cubic PbZrO3 (Pm-3m) by PET-MAD-S 1.6 (machine-learned potential) -> frequency of the lowest Γ-point optical mode (negative values denote imaginary frequencies) -145.5 cm-1
Fe2PtNi9 (Cmmm), -0.8% uniaxial strain along [100] by PBEsol -> largest Pt–ligand distance in the first coordination shell 2.558 Å, mean strain normal to the load axis 0.243 %
Ge2In2STe4 (Cm) by LDA -> calculated band gap Eg 0.0 eV
TiSiC2 (P6_3mc, #186) by PBEsol -> mass density 3.591 g/cm3, average nearest-neighbor distance 1.913 Å, a-axis length 3.221 Å, lattice constant c 10.29 Å, average nearest-neighbor distance at the 4-coordinate Ti site 2.002 Å
dhcp aluminum, (0001) plane strained biaxially by +1% by PET-OMat-S (machine-learned potential) -> frequency of the lowest Γ-point optical mode (negative values denote imaginary frequencies) 76.37 cm-1
zinc blende copper(I) chloride, +1% [001] uniaxial strain by GFN1-xTB (tight binding) -> elastic strain energy 0.133 meV per atom, longitudinal stress in uniaxial tension (+) or compression (−) 0.212 GPa
cubic perovskite CsCaCl3 (Pm-3m) by PET-MAD-S 1.6+D3(BJ) (machine-learned potential) -> atomic volume 31 Å3/atom
diamond (carbon) by HSE06 -> calculated band gap Eg 5.4 eV [measured: band gap = 5.4 eV (diamond, 300 K)]
NiAs-type molybdenum mononitride, +2.25% [0001] uniaxial strain by LDA -> calculated band gap Eg 0.0 eV [measured: unstrained MoN (P63mc): band gap = 0 eV (a metal, no gap)]
CSi9 (I-4, #82) by PBE -> mh* (harmonic average over directions) 0.343 m₀
Sn2Cu3Ni3 (R3m, #160) by PBE -> a-axis length 4.263 Å, lattice constant c 20.99 Å, mass density 9.112 g/cm3, average nearest-neighbor distance 2.587 Å
CaSnHf2O6 (Amm2) by mBJ -> conduction-band effective mass 0.97 m₀
SnGe (Fmmm, #69), (001) plane strained biaxially by +4.5% by WC -> density of states N(E) averaged over approximately EF ± 0.2 eV 0.548 states/eV per atom, Fermi velocity averaged over the Fermi surface 8.111 10⁵ m/s
Al2InGaN4 (P4/mmm, #123), under an applied pressure of 8 GPa by GLLB-SC (remark: doubtful) -> mh* (harmonic average over directions) 0.487 m₀
TiYO2S (P4/mmm, #123) by PBE -> E_f -2.4 eV/atom
SnGePb4 (P3m1, #156), under an applied pressure of 1 GPa by MS2 -> density of states N(E) averaged over approximately EF ± 0.2 eV 0.211 states/eV per atom
VHf3C2N2 (R3m, #160) by PET-OMAD-S (machine-learned potential) -> Hill shear modulus 162.8 GPa, Hill Young's modulus EH 400.6 GPa, C11 455.6 GPa, C12 132.1 GPa, C13 157.1 GPa, C33 422.2 GPa
Mn6Nb7B6C2 (P6/m, #175) by PBE -> net spin moment 0.0 μB/atom
Zr2CaBaO6 (Amm2, #38) by PBEsol -> E_f -3.3 eV/atom
CdMgTe2 (R3m, #160) by PBEsol -> mh* (harmonic average over directions) 0.259 m₀
ZrCu2Hg (Fm-3m) by PBE+SOC -> density of states N(E) averaged over approximately EF ± 0.2 eV 0.351 states/eV per atom, Fermi velocity averaged over the Fermi surface 5.317 10⁵ m/s
AlGa2As3 (P3m1, #156) by PBEsol -> conduction-band effective mass 0.05 m₀
Pt2Fe (I4/mmm, #139), lattice parameters set to FeNi2 values by PBE -> frequency of the lowest Γ-point optical mode (negative values denote imaginary frequencies) 152.4 cm-1
AuScC2 (P4/nmm, #129) by PBE -> atomic volume 13 Å3/atom